* (100)-oriented MnGe₂ surface in I4/mcm, film thickness 11.7 Å: optB86b-vdW (remark: doubtful: it includes the strain energy of another functional's geometry) E_surf 1.97 J/m^2
* (10-10)-oriented PrLi₃Sb₂ surface in P-3m1, film thickness 7.9 Å: DFT (r2SCAN) work function 3.81 eV
* Sn₃InPt₂Sr₂ in Cm: r2SCAN+SOC (remark: doubtful: it includes the strain energy of another functional's geometry) E_f -0.78 eV/atom
* AlRh₃La₂ in R-3m, neutral H at an interstitial site (Hᵢ), 24 atoms per supercell, pure elements as reference: r2SCAN+SOC formation enthalpy -0.07 eV
* NiAs-type nickel polonide, neutral Po self-interstitial (Poᵢ), 32-atom simulation cell: DFT (r2SCAN) N(E) within ~0.4 eV of EF 0.642 states/eV per atom
* In₂Au₃Pt in C2/m: hybrid DFT (HSE06) N(E) within ~0.4 eV of EF 0.266 states/eV per atom
* MnP-type iron arsenide: DFT-LDA (remark: not the ground state) calculated VBM–CBM gap 0.00 eV; vs experiment: band gap 0 eV (metallic, no gap)
* CrN2 in P-6m2, neutral N interstitial, 36-atom cell: DFT-LDA (remark: doubtful: the moment doesn't fit the electron count, so bands are partly filled on this k-mesh) calculated occupied-unoccupied gap 0.000 eV
* (010)-oriented SnGa₃Pd surface in P2₁/m, film thickness 7.8 Å: DFT (r2SCAN) mean nearest-neighbour distance 2.545 Å, slab thickness between the outermost nuclei 6.198 Å, minimum distance between any two atoms 2.402 Å
* Cu₃Ag₂ in P4/nmm: DFT (PBEsol) (remark: without LO-TO splitting) highest-frequency Γ mode without LO–TO splitting 246 1/cm
* cubic Laves phase Ir₂Yb, neutral Yb on the Ir site (Yb_Ir), 24-atom simulation cell: DFT (r2SCAN) N(E) within ~0.4 eV of EF 0.636 states/eV per atom
* HgMgI₂, slab cut parallel to the (11-20) plane, approximately 8 Å thick, indexed in the unit cell of the ordered structure: HISS calculated VBM–CBM gap 2.42 eV
* (110)-oriented In₂ZnMg₃ surface in P4/mmm, film thickness 4.4 Å: WC N(E) within ~0.2 eV of EF 0.532 states/eV per atom
* Fe₆ScGe₄ in R-3m: PET-OMat-S (machine-learned potential) (remark: not the ground state) E_f -0.26 eV/atom
* Co2CuAl3 in P4/mmm, (101) surface, 8.1 Å film: hybrid DFT (HSE06) (remark: doubtful: the cells may be in different spin or electronic states, so their differences needn't come from the stated change) N(E) within ~0.2 eV of EF 0.245 states/eV per atom
* ZnLiKTe₂ in I-4m2: hybrid DFT (HSE06) calculated lowest direct bandgap 2.447 eV
* BiSn₂Sr₂, slab cut parallel to the (110) plane, roughly 9 angstroms thick, using the ordered phase's crystallographic axes, outermost tin atoms replaced by cadmium: DFT (r2SCAN) (remark: doubtful) N(E) within ~0.2 eV of EF 0.532 states/eV per atom
* NiSi (nickel monosilicide) in Pmmn, (100) facet, film thickness 8.8 Å: r2SCAN+rVV10 work function 4.92 eV; vs experiment: NiSi (Pnma): work function 4.82 eV
* CdLiRb₂F₆ in Fm-3m, neutral F self-interstitial (Fᵢ), 40-atom simulation cell: DFT (r2SCAN) (remark: doubtful: the average over energy may be far from the value at the Fermi level itself, and can even change the other way) N(E) within ~0.4 eV of EF 0.437 states/eV per atom
* AgPdCa in Imma: hybrid DFT (HSE06) cell volume per atom 20.6 Å^3/atom
* Sc9Al3O2 in P-3m1, Sn substituting for Al (site 1 of 2), 1 in 6: vdW-DF3-opt2 N(E) within ~0.4 eV of EF 0.886 states/eV per atom
* AlTa₃C in Cmcm: DFT (r2SCAN) lattice parameter a 3.180 Å, b 10.95 Å, cell length c 8.494 Å
* MgZrRhGa in F-43m: MS0 (remark: doubtful: the k-mesh, or the interpolation on it, may be too coarse) reflectance at 589 nm 46.16 %, RI at 589 nm 3.275, k at 589 nm 2.461
* Y₆As₂PS₃ in P-1, S-site C (C_S) (site 2 of 2), 1 of 9 replaced: hybrid DFT (HSE06) N(E) within ~0.4 eV of EF 0.230 states/eV per atom